First-principles data

[PBE] LuTaO4 (space group P-4m2): a-axis lattice constant = 3.570 angstrom, lattice parameter c = 5.397 angstrom, mass density = 10.14 g/cm3, avg. NN distance rNN = 2.079 angstrom [experimental value: LuTaO4 (phase not stated): density = 9.75 g/cm³]
[PBEsol] La4Y2O9 (space group R3): a-axis lattice constant = 6.620 angstrom, lattice parameter c = 17.88 angstrom, mass density = 6.442 g/cm3, avg. NN distance rNN = 2.326 angstrom
[PBE+D3(BJ)] α-Bi2Se3: a-axis lattice constant = 4.145 angstrom, lattice parameter c = 28.42 angstrom, mass density = 7.714 g/cm3, avg. NN distance rNN = 2.906 angstrom, minimum first-shell coordination distance d_min of Bi = 2.865 angstrom, longest Bi bond length in the first coordination shell = 3.069 angstrom [experimental value: a = 4.14, c = 28.7 Å (tetradymite, 298 K), density = 7.27 g/cm³ (solid at its melting point)]
[PBE+D3(BJ)] AlB3N4 (space group P-6m2): a-axis lattice constant = 2.710 angstrom, mass density = 2.248 g/cm3, avg. NN distance rNN = 1.564 angstrom, minimum first-shell coordination distance d_min of Al = 1.564 angstrom, longest Al bond length in the first coordination shell = 1.564 angstrom
[r²SCAN] NaAuC2N2 (space group #148), -0.5% biaxial strain parallel to (0001): a-axis lattice constant = 6.444 angstrom, lattice parameter c = 25.63 angstrom, mass density = 4.411 g/cm3, avg. NN distance rNN = 1.523 angstrom, minimum first-shell coordination distance d_min of C = 1.168 angstrom, longest C bond length in the first coordination shell = 1.168 angstrom
[rev-vdW-DF2] Sn3Ge2C9 (space group #160), at 0.5 gigapascals: a-axis lattice constant = 3.006 angstrom, lattice parameter c = 64.06 angstrom, mass density = 6.059 g/cm3, avg. NN distance rNN = 1.817 angstrom, minimum first-shell coordination distance d_min of Ge = 1.893 angstrom, longest Ge bond length in the first coordination shell = 1.988 angstrom
[PBE] ordered GaP0.25As0.75 (space group #160): a-axis lattice constant = 4.021 angstrom, lattice parameter c = 39.40 angstrom, mass density = 4.827 g/cm3, avg. NN distance rNN = 2.446 angstrom, minimum first-shell coordination distance d_min of Ga = 2.389 angstrom, longest Ga bond length in the first coordination shell = 2.489 angstrom
[PBEsol] anatase-type SnO2 (space group I41/amd), -3% uniaxial strain along [110]: a-axis lattice constant = 3.987 angstrom, lattice parameter c = 10.35 angstrom, mass density = 6.088 g/cm3, avg. NN distance rNN = 2.055 angstrom, minimum first-shell coordination distance d_min of Sn = 2.055 angstrom, longest Sn bond length in the first coordination shell = 2.090 angstrom [experimental value: unstrained SnO2 (P42/mnm): density = 6.99 g/cm³]
[PBEsol] Nb5V2C3N4 (space group #44): a-axis lattice constant = 3.070 angstrom, cell parameter along the b axis = 4.328 angstrom, lattice parameter c = 21.46 angstrom, mass density = 7.671 g/cm3, avg. NN distance rNN = 2.124 angstrom, minimum first-shell coordination distance d_min of C = 2.113 angstrom
[PBE] CuCo7 (space group P4/mmm): a-axis lattice constant = 2.492 angstrom, lattice parameter c = 14.19 angstrom, mass density = 8.974 g/cm3, avg. NN distance rNN = 2.472 angstrom, minimum first-shell coordination distance d_min of Co = 2.457 angstrom, longest Co bond length in the first coordination shell = 2.567 angstrom
[PBEsol] TiHfCN (space group #123): a-axis lattice constant = 3.107 angstrom, lattice parameter c = 4.455 angstrom, mass density = 9.746 g/cm3, avg. NN distance rNN = 2.197 angstrom, minimum first-shell coordination distance d_min of C = 2.197 angstrom, longest C bond length in the first coordination shell = 2.228 angstrom
[PBEsol] chalcopyrite AgAlS2: a-axis lattice constant = 5.627 angstrom, lattice parameter c = 10.45 angstrom, mass density = 3.995 g/cm3, avg. NN distance rNN = 2.324 angstrom, shortest Ag nearest-neighbor distance = 2.509 angstrom [experimental value: a = 5.7, c = 10.26 Å (chalcopyrite, 298 K), density = 3.94 g/cm³ (chalcopyrite)]
[PBE] AgInMo2O8 (space group #82), at 15 gigapascals: a-axis lattice constant = 5.016 angstrom, lattice parameter c = 10.73 angstrom, mass density = 6.678 g/cm3, avg. NN distance rNN = 1.874 angstrom, minimum first-shell coordination distance d_min of O = 1.791 angstrom, longest O bond length in the first coordination shell = 1.791 angstrom
[PBE+D3(BJ)] TaMo3S8 (space group #44), uniaxial strain ε = +0.5% along [001]: a-axis lattice constant = 3.188 angstrom, cell parameter along the b axis = 23.88 angstrom, lattice parameter c = 5.557 angstrom, mass density = 5.695 g/cm3, avg. NN distance rNN = 2.410 angstrom, minimum first-shell coordination distance d_min of S = 2.407 angstrom
[PBEsol] ordered Mg0.25Zn0.75S (space group #156): a-axis lattice constant = 3.833 angstrom, lattice parameter c = 12.58 angstrom, mass density = 3.617 g/cm3, avg. NN distance rNN = 2.332 angstrom
[PBE] ordered W0.75Mo0.25N (space group #156): a-axis lattice constant = 2.928 angstrom, lattice parameter c = 12.82 angstrom, mass density = 12.28 g/cm3, avg. NN distance rNN = 2.000 angstrom
[PBE] LiAg2Al (space group #123): a-axis lattice constant = 3.214 angstrom, lattice parameter c = 6.198 angstrom, mass density = 6.476 g/cm3, avg. NN distance rNN = 2.746 angstrom, minimum first-shell coordination distance d_min of Li = 2.742 angstrom, longest Li bond length in the first coordination shell = 2.742 angstrom
[PBE] tetragonal Ruddlesden-Popper Sr3Hf2O7, at 2.5 gigapascals: a-axis lattice constant = 4.107 angstrom, lattice parameter c = 20.90 angstrom, mass density = 6.896 g/cm3, avg. NN distance rNN = 2.187 angstrom, minimum first-shell coordination distance d_min of Hf = 2.054 angstrom, longest Hf bond length in the first coordination shell = 2.082 angstrom
[PBE] ordered Hf0.5Ti0.5O2 (space group #109): a-axis lattice constant = 6.738 angstrom, lattice parameter c = 6.199 angstrom, mass density = 6.852 g/cm3, avg. NN distance rNN = 1.982 angstrom [experimental value: Hf0.5Ti0.5O2 (Pbcn): density = 7.21 g/cm³]
[PBEsol] MgFeF4 (space group #65), uniaxial strain ε = -1.5% along [001]: a-axis lattice constant = 6.718 angstrom, cell parameter along the b axis = 6.884 angstrom, lattice parameter c = 2.980 angstrom, mass density = 3.762 g/cm3, avg. NN distance rNN = 1.996 angstrom, minimum first-shell coordination distance d_min of Fe = 2.046 angstrom
[PBE+D3(BJ)] B2NP (space group P-6m2): a-axis lattice constant = 2.909 angstrom, lattice parameter c = 6.618 angstrom, mass density = 2.280 g/cm3, avg. NN distance rNN = 1.679 angstrom, minimum first-shell coordination distance d_min of B = 1.679 angstrom, longest B bond length in the first coordination shell = 1.679 angstrom
[PBEsol] Mo (space group Im-3m): a-axis lattice constant = 3.131 angstrom, mass density = 10.38 g/cm3, avg. NN distance rNN = 2.711 angstrom, shortest Mo nearest-neighbor distance = 2.711 angstrom [experimental value: a = 3.15 Å, density = 10.2 g/cm³ (bc cubic, 293 K)]
[PBEsol] Ba2HfZrO6 (space group #225): a-axis lattice constant = 8.345 angstrom, mass density = 7.319 g/cm3, avg. NN distance rNN = 2.253 angstrom, minimum first-shell coordination distance d_min of Zr = 2.097 angstrom, longest Zr bond length in the first coordination shell = 2.097 angstrom
[PBE+D3(BJ)] HfSSe (space group #156): a-axis lattice constant = 3.656 angstrom, lattice parameter c = 5.925 angstrom, mass density = 7.010 g/cm3, avg. NN distance rNN = 2.579 angstrom, minimum first-shell coordination distance d_min of Hf = 2.534 angstrom, longest Hf bond length in the first coordination shell = 2.668 angstrom
[PBEsol] ordered Sn0.2Si0.8 (space group #160): a-axis lattice constant = 3.993 angstrom, lattice parameter c = 49.16 angstrom, mass density = 3.391 g/cm3, avg. NN distance rNN = 2.394 angstrom
[PBEsol] CaHfAg2Sn4 (space group #123): a-axis lattice constant = 4.534 angstrom, lattice parameter c = 8.539 angstrom, mass density = 8.601 g/cm3, avg. NN distance rNN = 3.080 angstrom, minimum first-shell coordination distance d_min of Ag = 3.044 angstrom, longest Ag bond length in the first coordination shell = 3.206 angstrom
[PBE] ordered Ge2.5Si0.5N4 (space group #216): a-axis lattice constant = 8.226 angstrom, mass density = 6.006 g/cm3, avg. NN distance rNN = 1.900 angstrom
[rVV10] GeBi4Te7 (space group P-3m1), at 2 GPa: a-axis lattice constant = 4.397 angstrom, lattice parameter c = 23.74 angstrom, mass density = 7.526 g/cm3, avg. NN distance rNN = 3.091 angstrom, minimum first-shell coordination distance d_min of Te = 3.032 angstrom, longest Te bond length in the first coordination shell = 3.282 angstrom [experimental value: GeBi4Te7 (P-3m1) at ambient pressure: a = 4.36, c = 23.92 Å (powder XRD); GeBi4Te7 (trigonal, P-3m1) at ambient pressure: density = 7.638 g/cm³ (from X-ray cell)]
[PBE] Pb2FeTaO6 (space group #25), -2% biaxial strain parallel to (010) (remark: not the ground state): a-axis lattice constant = 3.902 angstrom, cell parameter along the b axis = 8.408 angstrom, lattice parameter c = 3.985 angstrom, mass density = 9.491 g/cm3, avg. NN distance rNN = 2.072 angstrom, minimum first-shell coordination distance d_min of Pb = 2.541 angstrom
[PBE] Ti8C5 (space group #166): a-axis lattice constant = 6.134 angstrom, lattice parameter c = 14.87 angstrom, mass density = 4.554 g/cm3, avg. NN distance rNN = 2.116 angstrom, minimum first-shell coordination distance d_min of C = 2.106 angstrom, longest C bond length in the first coordination shell = 2.166 angstrom [experimental value: a = 6.115, c = 14.9 Å (trigonal ordered)]
[PBEsol] LaCuOSe (space group #129), +1% biaxial strain parallel to (001): a-axis lattice constant = 4.057 angstrom, lattice parameter c = 8.538 angstrom, mass density = 7.029 g/cm3, avg. NN distance rNN = 2.426 angstrom, minimum first-shell coordination distance d_min of Se = 2.488 angstrom, longest Se bond length in the first coordination shell = 2.488 angstrom [experimental value: unstrained LaCuOSe (P4/nmm): a = 4.067, c = 8.797 Å (powder, X-ray diffraction)]
[r²SCAN] Hf2W2AlC3 (space group P-3m1), +3% biaxial strain in the (0001) plane: a-axis lattice constant = 3.298 angstrom, lattice parameter c = 23.35 angstrom, mass density = 11.90 g/cm3, avg. NN distance rNN = 2.300 angstrom, minimum first-shell coordination distance d_min of C = 2.128 angstrom, longest C bond length in the first coordination shell = 2.373 angstrom